In the lab, PtTiGe (F-43m) shows a = 5.935 Å (powder, diffraction). We ran r2SCAN meta-GGA on half-Heusler PtTiGe and found that its lattice constant a is 5.950 Å, its density is 9.953 g/cm³ and its mean distance to the nearest neighbour is 2.576 Å. When Sn3SSe2 in C2/m is calculated with DFT (PBEsol), the lattice constant a is 7.204 Å, the lattice constant b is 12.47 Å, the lattice constant c is 4.153 Å, the density is 5.949 g/cm³, the mean distance to the nearest neighbour is 2.912 Å and the mean distance from Sn to its 6 nearest neighbours is 2.941 Å. When PtS2 (P-3m1) is measured, a = 3.537 Å (CdI2 type) and the density is 7.66 g/cm³ (hexagonal, powder). When 1T-PtS2 is calculated with r2SCAN+D3(BJ), the lattice constant a is 3.552 Å, the lattice constant c is 5.079 Å, the density is 7.757 g/cm³, the mean distance to the nearest neighbour is 2.387 Å, the shortest distance from S to its first shell of neighbours is 2.387 Å and the longest distance from S to its first shell of neighbours is 2.387 Å. As measured, Ag5Ba (P6/mmm) has a = 5.71, c = 4.64 Å (D2d). We ran r2SCAN meta-GGA on Ag5Ba in P6/mmm and found that its lattice constant a is 5.870 Å, its lattice constant c is 4.567 Å, its density is 8.245 g/cm³ and its mean distance to the nearest neighbour is 2.934 Å. Experimentally, SnSe (alpha-SnSe, GeS type, orthorhombic Pnma) has a = 11.502, b = 4.153, c = 4.443 Å (Pnma setting, powder x-ray diffraction, on the paper's own axes). Experimentally, unstrained SnSe (orthorhombic distorted rock salt, Pnma) has a density of 6.18 g/cm³ (300 K). We ran r2SCAN+rVV10 on orthorhombic SnSe in Pnma (-0.8% uniaxial strain along [100]) and found that its lattice constant a is 11.48 Å, its lattice constant b is 4.124 Å, its lattice constant c is 4.592 Å, its density is 6.038 g/cm³, its mean distance to the nearest neighbour is 2.752 Å and its shortest distance from Se to its first shell of neighbours is 2.752 Å. We ran r2SCAN meta-GGA on SnGe7C4 in P3m1 and found that its lattice constant a is 3.522 Å, its lattice constant c is 17.82 Å, its density is 5.856 g/cm³, its mean distance to the nearest neighbour is 2.089 Å, its shortest distance from Ge to its first shell of neighbours is 1.969 Å and its longest distance from Ge to its first shell of neighbours is 2.446 Å. We ran r2SCAN meta-GGA on SnAuAg4 in C2 and found that its lattice constant a is 8.990 Å, its lattice constant b is 5.032 Å, its lattice constant c is 5.660 Å, its density is 11.33 g/cm³, its mean distance to the nearest neighbour is 2.910 Å and its β of the conventional cell is 121.2 °. When Mg2SSe in R-3m (at 10 GPa) is calculated with r2SCAN meta-GGA, the lattice constant a is 3.634 Å, the lattice constant c is 17.80 Å, the density is 3.905 g/cm³, the mean distance to the nearest neighbour is 2.553 Å, the shortest distance from Se to its first shell of neighbours is 2.605 Å and the longest distance from Se to its first shell of neighbours is 2.605 Å. We ran r2SCAN meta-GGA on Ni3Rh2 in Immm (-1.5% biaxial strain in the (100) plane) and found that its lattice constant a is 2.639 Å, its lattice constant b is 3.551 Å, its lattice constant c is 12.68 Å, its density is 10.68 g/cm³, its mean distance to the nearest neighbour is 2.499 Å and its shortest distance from Ni to its first shell of neighbours is 2.489 Å. Experimentally, Al2MgO4 (Cmcm) has a = 2.79, b = 9.213, c = 9.397 Å (single crystal, single-crystal X-ray diffraction, on the paper's own axes). Experimentally, Al2MgO4 (spinel, Fd-3m) has a density of 3.55 g/cm³ (given as specific gravity). When CaTi2O4-type Al2MgO4 is calculated with HSE06 hybrid DFT, the lattice constant a is 2.772 Å, the lattice constant b is 9.158 Å, the lattice constant c is 9.359 Å, the density is 3.977 g/cm³ and the mean distance to the nearest neighbour is 1.897 Å. When WYN3 in Pmc2_1 is calculated with r2SCAN meta-GGA, the lattice constant a is 3.575 Å, the lattice constant b is 5.961 Å, the lattice constant c is 6.075 Å, the density is 8.075 g/cm³ and the mean distance to the nearest neighbour is 1.944 Å. When Mo3S2SeTe3 in Cm (at 4 GPa) is calculated with r2SCAN+D3(BJ), the lattice constant a is 12.92 Å, the lattice constant b is 3.338 Å, the lattice constant c is 10.38 Å, the density is 7.332 g/cm³, the mean distance to the nearest neighbour is 2.500 Å and the shortest distance from Mo to its first shell of neighbours is 2.376 Å. When BiSb3O8 in C2 (+2% biaxial strain in the (001) plane) is calculated with r2SCAN meta-GGA, the lattice constant a is 12.31 Å, the lattice constant b is 4.985 Å, the lattice constant c is 5.384 Å, the density is 7.315 g/cm³, the mean distance to the nearest neighbour is 2.012 Å and the shortest distance from O to its first shell of neighbours is 1.977 Å. We ran r2SCAN meta-GGA on MgCaLi2Br4Cl2 in P1 and found that its lattice constant a is 6.694 Å, its lattice constant b is 6.803 Å, its lattice constant c is 7.328 Å, its density is 3.143 g/cm³, its mean distance to the nearest neighbour is 2.555 Å and its shortest distance from Ca to its first shell of neighbours is 2.704 Å. When MgCdHg4Te6 in P3m1 (+0.5% biaxial strain in the (0001) plane) is calculated with r2SCAN meta-GGA, the lattice constant a is 4.663 Å, the lattice constant c is 22.55 Å, the density is 6.666 g/cm³, the mean distance to the nearest neighbour is 2.838 Å, the shortest distance from Te to its first shell of neighbours is 2.808 Å and the longest distance from Te to its first shell of neighbours is 2.866 Å. We ran r2SCAN meta-GGA on Ru3Zr5 in P4/mmm and found that its lattice constant a is 3.279 Å, its lattice constant c is 13.83 Å, its density is 8.476 g/cm³, its mean distance to the nearest neighbour is 2.827 Å, its shortest distance from Zr to its first shell of neighbours is 2.824 Å and its longest distance from Zr to its first shell of neighbours is 3.687 Å. When NiTiZr2Si4 in Pm is calculated with DFT (PBEsol), the lattice constant a is 5.107 Å, the lattice constant b is 3.870 Å, the lattice constant c is 6.281 Å, the density is 5.498 g/cm³, the mean distance to the nearest neighbour is 2.490 Å and the β of the conventional cell is 102.5 °. When PdCs2S2 in Immm is calculated with r2SCAN meta-GGA, the lattice constant a is 3.717 Å, the lattice constant b is 7.565 Å, the lattice constant c is 10.46 Å, the density is 4.927 g/cm³ and the mean distance to the nearest neighbour is 2.856 Å. When GeSi5 in I-4m2 (-1.6% uniaxial strain along [001]) is calculated with r2SCAN meta-GGA, the lattice constant a is 3.888 Å, the lattice constant c is 16.15 Å, the density is 2.898 g/cm³, the mean distance to the nearest neighbour is 2.358 Å, the shortest distance from Ge to its first shell of neighbours is 2.384 Å and the longest distance from Ge to its first shell of neighbours is 2.384 Å. When ZrHf3C4 in P-6m2 is calculated with r2SCAN meta-GGA, the lattice constant a is 3.326 Å, the lattice constant c is 10.52 Å, the density is 11.12 g/cm³ and the mean distance to the nearest neighbour is 2.320 Å. We ran r2SCAN meta-GGA on GaBAs2 in R3m (at 7.5 GPa) and found that its lattice constant a is 3.603 Å, its lattice constant c is 18.06 Å, its density is 5.650 g/cm³, its mean distance to the nearest neighbour is 2.136 Å, its shortest distance from B to its first shell of neighbours is 2.035 Å and its longest distance from B to its first shell of neighbours is 2.172 Å. We ran DFT (PBEsol) on La2FeZnO6 in R-3 (at 5 GPa) and found that its lattice constant a is 5.455 Å, its lattice constant c is 12.95 Å, its density is 7.394 g/cm³, its mean distance to the nearest neighbour is 1.983 Å, its shortest distance from La to its first shell of neighbours is 2.399 Å and its longest distance from La to its first shell of neighbours is 2.720 Å. As measured, Cu2CdSnSe4 (I-42m) has a = 5.831, c = 11.394 Å (stannite, 300 K) and a density of 5.75 g/cm³ (tetragonal). When stannite Cu2CdSnSe4 in I-42m is calculated with r2SCAN meta-GGA, the lattice constant a is 5.852 Å, the lattice constant c is 11.47 Å, the density is 5.699 g/cm³, the mean distance to the nearest neighbour is 2.471 Å, the shortest distance from Se to its first shell of neighbours is 2.421 Å and the longest distance from Se to its first shell of neighbours is 2.661 Å. When Ti3Pb2O8 in C2/m (+1.5% biaxial strain in the (010) plane) is calculated with r2SCAN meta-GGA, the lattice constant a is 12.60 Å, the lattice constant b is 5.959 Å, the lattice constant c is 5.222 Å, the density is 6.175 g/cm³, the mean distance to the nearest neighbour is 2.001 Å and the shortest distance from Pb to its first shell of neighbours is 2.279 Å.